Computed values

Compound	Space group	Case	Functional	Remark	Result	expt.
(001)-oriented Ag30Cu4Te3I32 surface	P2, #3	slab: large	r2SCAN meta-GGA	-	energy of hydrogen adsorption with the regularized-restored SCAN (r²SCAN) functional 0.73 eV; DFT-r2SCAN CO adsorption energy -0.77 eV; r2SCAN adsorption energy of H relative to that of CO 1.50 eV	-
Co18Au20Ge3	I4/mmm	-	r2SCAN meta-GGA	-	ρ_calc 14.57 g/cm³; E_compound − E_competing phases 57 meV atom⁻¹; cohesion energy 3.99 eV/atom; DOS(EF) 0.52 per eV per atom	-
NiHf(BO3)2	C2/c	-	r2SCAN+U	-	ρ_calc 6.64 g/cm³; E_compound − E_competing phases 28 meV atom⁻¹	-
Mg2Zn2(NH2)3F5	P1, #1	-	HSE06 hybrid DFT	-	V/N 13.7 Å^3/atom	-
Co3V2O8	R-3m	-	r2SCAN+U	-	highest magnetic moment on any atom 2.60 μB; saturation magnetization 0.73 T; E(lowest non-FM order) − E(FM) 1 meV per magnetic atom	-
Ag2CdSiS4	Pc, #7	-	HSE06 hybrid DFT	-	calculated direct band gap 2.63 eV; calculated Eg (with SOC) 2.55 eV	Ag2CdSiS4 (Pmn21): band gap 2.56 eV (powder, diffuse reflectance)
Ti4W8Au3	I4/mmm	-	r2SCAN meta-GGA	-	ρ_calc 15.46 g/cm³; E_compound − E_competing phases 22 meV atom⁻¹; cohesion energy 6.39 eV/atom; DOS(EF) 0.48 per eV per atom	-
Ag11V12O36	C2, #5	-	r2SCAN meta-GGA	the magnetic order is undecided	highest magnetic moment on any atom 0.19 μB; saturation magnetization 0.01 T; absolute value of the spin polarization at EF 60 %; E(lowest non-FM order) − E(FM) 0.0 meV per magnetic atom	-
ZnGeO3	Pnma	-	r2SCAN meta-GGA	-	V/N 9.3 Å^3/atom	-
Sc2Ta2W3Re2	P-3m1, #164	-	r2SCAN+rVV10	-	formation energy from the elements -0.07 eV/atom	-
Li2Sr3CaY2Mg10N12	P3m1, #156	-	r2SCAN meta-GGA	-	formation energy from the elements -1.00 eV/atom	-
Sc2PdSn	Fm-3m, #225	-	GGA-PBEsol	-	calculated band gap 0.00 eV	-